Simulation summary

According to PET-MAD-S 1.6 (machine-learned potential), CuSn4 (Ccce) (remark: doubtful: it relaxed to a cell whose proportions differ from the given one's by over 8%) has a G_Hill of 17.76 GPa, a Young's modulus (Voigt–Reuss–Hill average) of 48.31 GPa, a Poisson's ratio ν_H in the Hill approximation of 0.360, a longitudinal wave speed c_L in a polycrystal of 3.366 km s⁻¹, a polycrystalline transverse sound velocity of 1.573 km s⁻¹ and a Debye temperature from elastic constants of 180.6 K.
According to DFT (LDA), Al4TeSe2S (P3m1) has a directional harmonic mean hole mass ⟨1/m_h*⟩⁻¹ of 0.306 m₀.
According to SevenNet-l3i5 (machine-learned potential), MnB2 (manganese diboride) (P6/mmm) (+1.5% biaxial strain in the (0001) plane) has an atomic volume of 7 Å^3/atom. Experiment gives unstrained MnB2 (P6/mmm) a volume of 7.93 Å³/atom (diffraction).
According to revPBE, SnS (tin monosulfide) (Pnma) (remark: doubtful: the k-points may have missed a band edge, or a crossing of bands) has a calculated smallest direct gap of 0.856 eV. Measurements on it find a smallest direct gap of 1.29 eV (orthorhombic layered Pmcn, 300 K, polarised photoluminescence).
According to DFT-PBE, a freestanding sheet of TiSnS4 (+1.5% biaxial strain in its plane) has a CBM depth below vacuum of 6.3 eV.
According to DFT (LDA), VSnTe4 (P3m1) (spins alternating (10-10) planes) has a net magnetization of 0.0 μ_B/atom.
At the HSE06@PBE level, anhydrite II (calcium sulfate) (+0.8% uniaxial strain along [100]) shows a calculated smallest direct gap of 8.603 eV.
According to DFT-PBE, cubic Ba2BiTaO6 (Fm-3m) has a formation energy of -2.5 eV per atom.
At the PET-OMat-S (machine-learned potential) level, CaMgSn2 (P4/mmm) shows a G_Hill of 18.44 GPa, a Young's modulus (Voigt–Reuss–Hill average) of 47.67 GPa, an elastic stiffness constant C11 of 59.34 GPa, an elastic stiffness constant C12 of 26.67 GPa, an elastic stiffness constant C13 of 26.54 GPa and an elastic stiffness constant C33 of 67.13 GPa.
At the PBE+D3(BJ) level, VZrSSe3 (P3m1) shows an atomic volume of 21 Å^3/atom.
At the DFT-PBE level, Hf3Cr2InGa5 (Pmmn) shows a net magnetization of 0.0 μ_B/atom.
At the DFT-PBEsol level, S (sulfur) (P3_121) (remark: doubtful) shows a G_Hill of 6.91 GPa, a Young's modulus (Voigt–Reuss–Hill average) of 17.37 GPa, an elastic stiffness constant C11 of 7.27 GPa, an elastic stiffness constant C12 of 2.69 GPa, an elastic stiffness constant C13 of 7.53 GPa and an elastic stiffness constant C33 of 119.7 GPa. In the lab, S (Fddd) shows a Young's modulus of 19.5 GPa. In the lab, S (orthorhombic, Fddd) shows a shear modulus of 5.3 GPa (single crystal, 298 K, isotropic average).
At the PET-OMAD-S (machine-learned potential) level, RbW2O6 (Fd-3m) (-1.6% biaxial strain in the (001) plane) shows an atomic volume of 15 Å^3/atom.
At the MACE-MPA-0+D3(BJ) (machine-learned potential) level, GeTi2O6 (C2) (remark: without LO-TO splitting) shows a maximum zone-center phonon frequency (no LO-TO splitting) of 872 cm^-1.
According to DFT (LDA), ReTe2 (P-3m1) has a formation energy of 0.3 eV per atom.
At the PBE+D3(BJ) level, VPtTe4 (P2/m) (+2% biaxial strain in the (001) plane, other dimensions held) shows a net magnetization of 0.3 μ_B/atom.
According to SevenNet-0 (machine-learned potential), InGaAl2O6 (Cm) has a lowest zone-centre optic mode frequency (negative when imaginary) of 93.61 cm^-1.
According to SevenNet-l3i5 (machine-learned potential), LuInGa2O6 (Cm) (remark: without LO-TO splitting) has a maximum zone-center phonon frequency (no LO-TO splitting) of 666 cm^-1.
According to DFT-PBE, Ta5NbN3 (Cm) (-1% biaxial strain in the (001) plane) has an average DOS within approximately ±0.2 eV of the Fermi level of 0.360 states/eV per atom, an E(ε) − E(0) of 3.935 meV atom⁻¹ and a direction-averaged in-plane stress σ_ip (positive for tension) of -4.610 GPa.
According to DFT-PBEsol, GeSi2 (Imma) (at 3 GPa) has an atomic volume of 20 Å^3/atom.
At the GLLB-SC level, In2AlGaO6 (R3) shows a directional harmonic mean hole mass ⟨1/m_h*⟩⁻¹ of 2.031 m₀.
At the DFT (LDA) level, CdCu3S4 (P4mm) shows an average DOS within approximately ±0.2 eV of the Fermi level of 0.339 states/eV per atom.
According to rev-vdW-DF2, ReMoTe4 (P-6m2) has a volumetric mass density of 8.606 g cm⁻³, an average nearest-neighbor distance of 2.719 Å, a lattice constant a of 3.587 Å, a lattice parameter c of 13.72 Å and a mean distance between the rhenium site and the 6 closest atoms of 2.696 Å.
According to PET-OMAD-S (machine-learned potential), InGaSe2 (I4/mcm) (+2.4% uniaxial strain along [100]) has an atomic volume of 25 Å^3/atom.